At the DFT-LDA level, a slab model of the (010) surface of PtSi (platinum monosilicide) (about 7 Å thick, with Co for the outermost Pt) shows a net spin moment of 0.00 μ_B/atom.
At the DFT-LDA level, a neutral N vacancy (site 2 of 8) in GeSi2N4 [Pm] (28-atom cell, from the pure elements) shows a formation energy of 5.61 eV.
According to GGA-PBEsol, the (100) surface of Fe2Ni3 [C2/m] (3.6 Å film) has a density of states within about 0.2 eV of the Fermi energy of 1.200 states/eV per atom, a DOS spin polarization near EF of -71.43 % and a largest single-site spin moment (m_max) of 2.842 μ_B.
At the vdW-DF-C09 level, the RuCuAl4 (100) surface [I422] (9.0 Å film) (remark: doubtful: it includes the strain energy of another functional's geometry) shows a surface energy per unit area of 2.02 J/m2.
According to DFT-LDA, Pb2Sn2S2TeSe [P4/mmm] has a length of lattice vector a of 4.222 Å, a lattice parameter c of 6.007 Å, a volumetric mass density of 7.154 g/cm³, a mean nearest-neighbour distance of 2.985 Å, a mean interatomic distance between selenium and its 6 nearest neighbouring atoms of 2.991 Å and a mean interatomic distance between tellurium and its 6 nearest neighbouring atoms of 2.991 Å.
At the HSE03 level, the YScN2 (110) surface [P4/mmm] (11.7 Å film) shows an EA of 2.82 eV.
According to PET-MAD-S 1.6 (machine-learned potential), the Rb4IrAuC4 (11-20) surface [P-3m1] (5.5 Å film) has a surface energy per unit area of 0.21 J/m2.
According to GLLB-SC, the rutile titanium(IV) oxide (001) surface (5.9 Å film) has a calculated energy band gap of 4.81 eV. Measurements on bulk TiO2 (rutile, P42/mnm) find a band gap of 3.0 eV (bulk).
At the GGA-PBE level, the (001) surface of In (indium metal) [Fm-3m] (9.6 Å film) shows a surface energy per unit area of 0.33 J/m2. Experiment gives In (phase not stated) a mean surface energy of 0.674 J/m² (high temperature, printed temperature unit doubtful).
According to HSE06 hybrid DFT, a 2D sheet of BN (boron nitride) [P-6m2] (1 layer) has a calculated energy band gap of 5.64 eV. Experiment gives BN (P-6m2) an optical gap of 5.83 eV (film, 1 layer, UV-vis absorption).
According to HSE06+D3(BJ), the 3R-copper indium oxide (11-20) surface (6.7 Å film) has an EA of 3.97 eV.
According to r2SCAN+rVV10, In substituting for Sn in SnS2 [I41/amd] (1 in 8) has a total magnetic moment per cell of 1 μ_B and a largest single-site spin moment (m_max) of 0.113 μ_B.
According to r2SCAN meta-GGA, a neutral Ni vacancy in CoNiSi4 [R-3m] (24-atom cell) has a density of states within about 0.4 eV of the Fermi energy of 0.220 states/eV per atom.
At the PET-OMAD-S (machine-learned potential) level, the TaInSe2 (11-20) surface [P-6m2] (10.2 Å film) shows a surface energy per unit area of 0.85 J/m2.
At the GGA-PBEsol level, Cs5Sr2Sb3 [I4/mmm] shows a harmonic mean of the directional hole effective masses of 0.589 m0, a polycrystalline shear modulus in the Voigt-Reuss-Hill approximation of 8.78 GPa, a Young's modulus (Voigt–Reuss–Hill average) of 22.17 GPa, a C11 of 28.34 GPa and a C12 of 10.78 GPa.
At the GGA-PBEsol level, a neutral missing N atom (next to 5 Ta) in Ta5NbC3N3 [Imm2] (36-atom cell) shows a density of states within about 0.4 eV of the Fermi energy of 0.332 states/eV per atom.
At the r2SCAN meta-GGA level, the CsNaF2 (11-20) surface [R-3m] (9.5 Å film) shows an ionization potential of 5.74 eV.
At the GGA-PBE level, the (11-20) surface of InGaAlAs3 [P3m1] (6.2 Å film) shows a calculated Eg (direct) of 0.685 eV.
According to r2SCAN meta-GGA, CaSn3S4 [Pm-3m] has a K0 of 59 GPa.
At the GGA-PBE level, InGaO3 [R3c] shows a volume per atom of 11.6 Å^3/atom. As measured, InGaO3 (P63/mmc) has a volume of 11.42 Å³/atom (diffraction).
At the GGA-PBEsol level, Si substituting for Ga in In2AlGaAsSb3 [Amm2] (1 in 4) shows a substitutional energy of 1.13 eV.
According to GGA-PBEsol, the Au2In3Sn (10-11) surface [R-3m] (8.0 Å film) has a surface energy per unit area of 0.71 J/m2.
At the r2SCAN meta-GGA level, a neutral missing Cd atom in NaCdSb [Pnma] (24-atom cell) shows an average nearest-neighbor outward relaxation at the defect site of -0.020 Å and a maximum atomic displacement in the host lattice of 0.274 Å.
According to GGA-PBE, TaNbV2O10 [Pm] has a direction-averaged optical dielectric constant of 5.319 and a n_avg (long-wavelength limit, mean over directions) of 2.306.